Calculated properties

Q: What does BLYP give for CuIn2Al3O8 in Cm (remark: doubtful)?
A: The density of states within about 0.4 eV of the Fermi energy is 0.110 states/eV per atom and the spin polarization ratio near the Fermi energy is -25.32 %.

Task: estimate the PBE result for CuZnO2 in No. 156.
Answer: density of states within about 0.2 eV of the Fermi energy 0.708 states/eV per atom and mean Fermi velocity ⟨vF⟩ 2.031 10⁵ m/s

Task: estimate the PBEsol result for HfCoNiSi2 in No. 119.
Answer: net spin moment 0.09 μB per atom

Q: What does PBEsol give for CsCl-type RuSi in Pm-3m?
A: The lattice constant a is 2.915 Å, the volumetric mass density is 8.660 g/cc, the mean nearest-neighbor separation is 2.524 Å, the shortest bond length from Si to its first coordination sphere is 2.524 Å and the longest Si–neighbour distance in the first coordination sphere is 2.524 Å.
Experimentally, it has a = 2.9 Å (α, CsCl type) and a density of 8.5 g/cm³ (β, B2).

Q: What does PBE give for Dy3Ni6Ga2 in No. 229?
A: The ΔHf is -0.56 eV atom⁻¹.

Q: What does PBEsol give for a sheet of WMoSe4 (+2.4% uniaxial strain along a shortest lattice vector)?
A: The electron affinity is 3.81 eV.

Q: What does HSE06 give for double perovskite Ba2ScNbO6 in No. 225?
A: The computed lowest direct bandgap is 4.104 eV.

Task: estimate the PBEsol result for HfTiGe2 in No. 51 (-1.2% axial strain in the [001] direction).
Answer: longest Ti–neighbour distance in the first coordination sphere 3.070 Å and mean lateral strain ε_lat 0.298 %

Task: estimate the PBE result for Fe5Rh4Ir in No. 83.
Answer: density of states within about 0.2 eV of the Fermi energy 0.967 states/eV per atom, spin polarization ratio near the Fermi energy -77.50 % and maximum atom-resolved spin moment 3.265 μ_B

Task: estimate the PBEsol result for α-Ta2C in P-3m1 (-1% biaxial strain in the (0001) plane).
Answer: lowest optical phonon frequency at Γ (imaginary shown as negative) 130.7 cm-1

Task: estimate the HSE06@PBE result for NaLi7O4 in No. 8.
Answer: computed E_gap 6.04 eV

Task: estimate the rev-vdW-DF2 result for SnSiC2 in No. 187.
Answer: ΔHf 1.08 eV atom⁻¹

Task: estimate the PBE result for TiO2 in No. 227 (under biaxial strain of +3% in the (001) plane, other dimensions fixed).
Answer: computed E_gap 2.95 eV
In the lab, unstrained TiO2 (anatase, I41/amd) shows a band gap of 3.2 eV (bulk value).

Task: estimate the PBEsol result for cubic VC.
Answer: ΔHf -0.53 eV atom⁻¹
In experiments on it, the formation enthalpy is -0.5446 eV/atom (B1, 298 K).

Task: estimate the MACE-MPA-0 (machine-learned potential) result for PbSrSn2O6 in No. 123.
Answer: lowest optical phonon frequency at Γ (imaginary shown as negative) -95.81 cm-1

Task: estimate the PET-OMAD-S (machine-learned potential) result for SnSi2Ge3 in No. 156 (+1.6% axial strain in the [1-100] direction).
Answer: E_strained − E_unstrained 1.687 meV atom⁻¹ and uniaxial stress (tension positive) 1.440 GPa

Q: What does r2SCAN give for Li2LaGa in No. 225?
A: The atomic volume is 20.5 Å³/atom.

Task: estimate the PBEsol result for MgCdTe2 in No. 160.
Answer: atomic volume 33.8 Å³/atom

Task: estimate the PBE result for InGaAs2 in No. 156 (+3% isotropic strain within the (11-20) plane).
Answer: out-of-plane strain normal to (11-20) -1.670 %

Task: estimate the PET-OMAD-S (machine-learned potential) result for Sr2ZnS3 in Pnma (+2.4% biaxial strain in the (001) plane).
Answer: E_strained − E_unstrained 7.559 meV atom⁻¹ and ⟨σ∥⟩ (tension positive) 2.110 GPa

Task: estimate the PET-OMAD-S (machine-learned potential) result for Zr2Ag in No. 63.
Answer: atomic volume 20.0 Å³/atom
Experiment gives Zr2Ag (I4/mmm) a volume of 21.08 Å³/atom (diffraction).

Q: What does CHGNet 0.3.0+D3(BJ) (machine-learned potential) give for Sr2AlNbO6 in No. 123 (-1.6% isotropic strain within the (001) plane)?
A: The E_strained − E_unstrained is 7.657 meV atom⁻¹ and the ⟨σ∥⟩ (tension positive) is -6.218 GPa.

Q: What does PBEsol give for PdNi3Ge2Si2 in No. 6 (-3% axial strain in the [100] direction)?
A: The density of states within about 0.2 eV of the Fermi energy is 0.315 states/eV per atom.

Task: estimate the B3LYP result for Zn2SeTe in No. 160.
Answer: computed lowest direct bandgap 1.721 eV
As measured, ZnSe0.5Te0.5 (alloy, F-43m) has a band gap of 2.12 eV.

Task: estimate the PBE+D3(BJ) result for GeMgO2 in No. 11.
Answer: mh* (harmonic average over directions) 1.052 m_e, modulus of rigidity (Hill average) 26.81 GPa, aggregate Young's modulus Y (VRH) 70.09 GPa, maximum phonon frequency at Γ (simulation cell) 650.0 cm-1, Poisson's ratio from the Hill-averaged bulk and shear moduli 0.307 and longitudinal acoustic velocity (polycrystalline average) 4.964 km/s

Q: What does RPBE give for CoPd in No. 166?
A: The density of states within about 0.2 eV of the Fermi energy is 1.155 states/eV per atom, the mean Fermi velocity ⟨vF⟩ is 3.413 10⁵ m/s, the spin polarization ratio near the Fermi energy is -75.70 % and the maximum atom-resolved spin moment is 1.938 μ_B.
In experiments on Co0.5Pd0.5 (alloy, Fm-3m), the ordered moment is 1.97 μB (for Co, magnetic diffuse neutron scattering).

Q: What does PBE give for MgCdSSe in No. 156 (-2.4% isotropic strain within the (10-10) plane)?
A: The computed E_gap is 1.37 eV.

Q: What does PBE give for LaLi2In in Fm-3m (at 1 GPa)?
A: The lowest optical phonon frequency at Γ (imaginary shown as negative) is 92.63 cm-1.

Q: What does rSCAN give for AlScO3 in P3m1 (remark: doubtful: it includes the strain energy of another functional's geometry)?
A: The ΔHf is -3.45 eV atom⁻¹.

Task: estimate the PBEsol result for InAlO3 in No. 155 (+3% uniaxial deformation along [1-100], cell otherwise fixed).
Answer: computed E_gap 2.18 eV

Task: estimate the LAK result for Cu2V4O11 in No. 12 (remark: doubtful: it includes the strain energy of another functional's geometry).
Answer: ΔHf -2.26 eV atom⁻¹

Q: What does PBEsol give for Ba2HfZrO6 in No. 225 (-0.5% isotropic strain within the (001) plane)?
A: The me* is 0.46 m_e.